DFT results

Calculations on orthorhombic intermetallic MoNi$_{5}$ (Cmmm, no. 65) with MACE-MPA-0 (machine-learned potential) (remark: without LO-TO splitting) yield a top zone-centre optical mode of 232 1/cm.
With r2SCAN+D3(BJ)-ATM, we obtain for tetragonal Mg$_{2}$Sc$_{2}$N$_{2}$SO (I4/mmm, no. 139) (remark: doubtful: the cell and its end members may not have kept one structure) a mixing energy relative to MgScNO and MgScNS in the P4/mmm structure of 52.60 meV atom⁻¹.
With HSE06, we obtain for Ag2InGaTe4 (I-4) (at 4 GPa) a cell parameter a of 6.291 Å, a lattice parameter c of 12.16 Å, a D$_{calc}$ of 6.283 g/cm³, a mean distance to the closest neighbouring atom of 2.641 Å, a d$_{min}$(Ga–first shell) of 2.586 Å and a longest Ga–neighbour distance in the first coordination sphere of 2.586 Å.
With HSE03+SOC, we obtain for Mg5STe4 (R3m) a computed E$_{g}$ of 2.3 eV.
Calculations on trigonal Hg$_{2}$Zn$_{4}$S$_{3}$Se$_{3}$ (P3m1, no. 156) with HSE06 yield a cell parameter a of 4.046 Å, a lattice parameter c of 19.88 Å, a D$_{calc}$ of 5.865 g/cm³, a mean distance to the closest neighbouring atom of 2.415 Å, a d$_{min}$(Zn–first shell) of 2.336 Å and a longest Zn–neighbour distance in the first coordination sphere of 2.480 Å.
Calculations on defect chalcopyrite zinc aluminum telluride with PET-MAD-S 1.6 (machine-learned potential) yield a ΔH$_{f}$ of -0.6 eV atom⁻¹.
With r²SCAN, we obtain for cubic intermetallic CaLaCuGa (F$\bar{4}$3m, no. 216) a cell parameter a of 7.323 Å, a D$_{calc}$ of 5.282 g/cm³ and a mean distance to the closest neighbouring atom of 3.171 Å.
With SCAN, we obtain for rhombohedral barium digermanide (R$\bar{3}$m, no. 166) a computed E$_{g}$ of 0.0 eV. Experiment gives BaGe2 (orthorhombic, Pnma) a band gap of 1.0 eV.
With HSE06, we obtain for Ni3AgN (Pm-3m) (+3% biaxial strain in the (001) plane) a mean density of states in a window of roughly ±0.2 eV centred on E$_{F}$ of 0.128 states/eV per atom, a spin polarization P close to the Fermi level of -16.38 % and a largest local spin magnetic moment μ$_{spin}$ of 0.938 μB.
Calculations on TiNi3 (Pm-3m) (on the lattice of TiIr3) with r²SCAN yield a largest local spin magnetic moment μ$_{spin}$ of 0.000 μB.
Calculations on tetragonal LaCu$_{2}$BiO$_{2}$S$_{2}$ (P4mm, no. 99) with SevenNet-l3i5 (machine-learned potential) yield a volume per atom of 17 Å^3/atom.
With GGA-PBEsol, we obtain for SrCuGa2Sn (Imm2) a D$_{calc}$ of 6.465 g/cm³, a mean distance to the closest neighbouring atom of 2.639 Å, a cell parameter a of 4.355 Å, a cell length b of 4.415 Å, a lattice parameter c of 10.94 Å and a ⟨d$_{NN}$⟩ (Cu site, 5-fold coordination) of 2.534 Å.
With GGA-PBEsol, we obtain for orthorhombic FeSeS (Pmn2$_{1}$, no. 31) (under +1.5% shear between [010] and [001]) an E(ε) − E(0) of 1.453 meV atom⁻¹ and a shearing stress (τ) of 2.162 GPa.
With HSE06, we obtain for orthorhombic Y$_{2}$InSi (yttrium indium silicide) (Amm2, no. 38) a computed E$_{g}$ of 0.0 eV.
Calculations on hexagonal lithium iodide (P6$_{3}$/mmc, no. 194) with r2SCAN+D3(BJ)-ATM (remark: without LO-TO splitting) yield a top zone-centre optical mode of 278 1/cm. Measurements on LiI (Fm-3m) find a highest zone-centre phonon of 144 cm⁻¹ (film, far-infrared transmission).
With PET-MAD-S 1.6 (machine-learned potential), we obtain for Ga4AlP3Sb2 (R3m) a ΔH$_{f}$ of -0.4 eV atom⁻¹.
Calculations on monoclinic Ag$_{2}$HgGeSe$_{3}$Te (Cm, no. 8) with HSE06 yield an electron effective mass of 0.07 m₀.
Calculations on triclinic ordered Ag$_{2}$ZnSiSe$_{1.5}$S$_{2.5}$ (P1, no. 1) (uniaxially strained by +4.5% along [100]) with HSE06 yield a computed E$_{g}$ of 2.4 eV.
Calculations on tetragonal CuAgGaAlO$_{4}$ (I$\bar{4}$, no. 82) with PBEsol+U yield a volume per atom of 12 Å^3/atom.
Calculations on rhombohedral HgCuSTe (R3m, no. 160) with mTASK yield a mean density of states in a window of roughly ±0.2 eV centred on E$_{F}$ of 0.577 states/eV per atom.
With HSE06, we obtain for orthorhombic yttrium orthoaluminate (Pnma, no. 62) (-0.8% biaxial strain parallel to (001)) a computed E$_{g}$ of 7.3 eV.
With PET-OMAD-S+D3(BJ) (machine-learned potential), we obtain for rhombohedral ordered AsSbS$_{1.5}$Se$_{1.5}$ (R3m, no. 160) an elastic stiffness constant C$_{44}$ of 38.50 GPa and a Voigt-Reuss-Hill Poisson ratio ν$_{VRH}$ of 0.279.
With GGA-PBEsol, we obtain for cubic intermetallic NbMn$_{4}$Al (F$\bar{4}$3m, no. 216) a net magnetization of 0.4 μB per atom.
With PET-MAD-S 1.6 (machine-learned potential), we obtain for orthorhombic intermetallic SrCaPt$_{2}$Mg (Imm2, no. 44) a Voigt–Reuss–Hill shear modulus of 31.25 GPa, a Young's modulus E in the Hill approximation of 80.10 GPa, a Voigt-Reuss-Hill Poisson ratio ν$_{VRH}$ of 0.282, a longitudinal acoustic velocity (polycrystalline average) of 3.653 km s⁻¹, a transverse wave speed c$_{T}$ in a polycrystalline solid of 2.013 km s⁻¹ and a Debye temperature from elastic constants of 233.7 K.
Calculations on trigonal HfSn$_{3}$S$_{3}$Se$_{5}$ (P3m1, no. 156) (uniaxially strained by +0.5% along [11$\bar{2}$0]) with HSEsol yield a computed lowest direct bandgap of 1.481 eV.
Calculations on tetragonal RbBrF (I4/mmm, no. 139) (using the RbIF cell parameters) with HSE06 yield a computed E$_{g}$ of 3.5 eV.
With GGA-PBEsol, we obtain for monoclinic Cs$_{2}$KInBr$_{3}$Cl (Pm, no. 6) a bulk modulus B of 15 GPa.
Calculations on BaPdLiGa (R3m) (on the lattice of BaPdCuGa) with GGA-PBEsol yield a lowest zone-center optical phonon frequency (negative if imaginary) of 47.44 1/cm.
With WC, we obtain for TiPtCoAl (F-43m) (remark: not the ground state) a net magnetization of 0.4 μB per atom.
Calculations on tetragonal intermetallic Ti$_{3}$ReNi$_{2}$ (P4/mmm, no. 123) (uniaxially strained by -1.5% along [100]) with GGA-PBEsol yield a mean density of states in a window of roughly ±0.2 eV centred on E$_{F}$ of 1.024 states/eV per atom, an E(ε) − E(0) of 1.701 meV atom⁻¹ and a σ$_{uniaxial}$ (tensile > 0) of -3.070 GPa.
With GGA-PBEsol, we obtain for delafossite copper tantalum nitride (using the NaTaN$_{2}$ cell parameters) (remark: doubtful) an electron effective mass of 0.82 m₀.
Calculations on monoclinic Zr$_{2}$N$_{2}$O (C2/m, no. 12) with r²SCAN yield a Γ-point frequency of the computational cell's topmost phonon branch of 695.1 1/cm.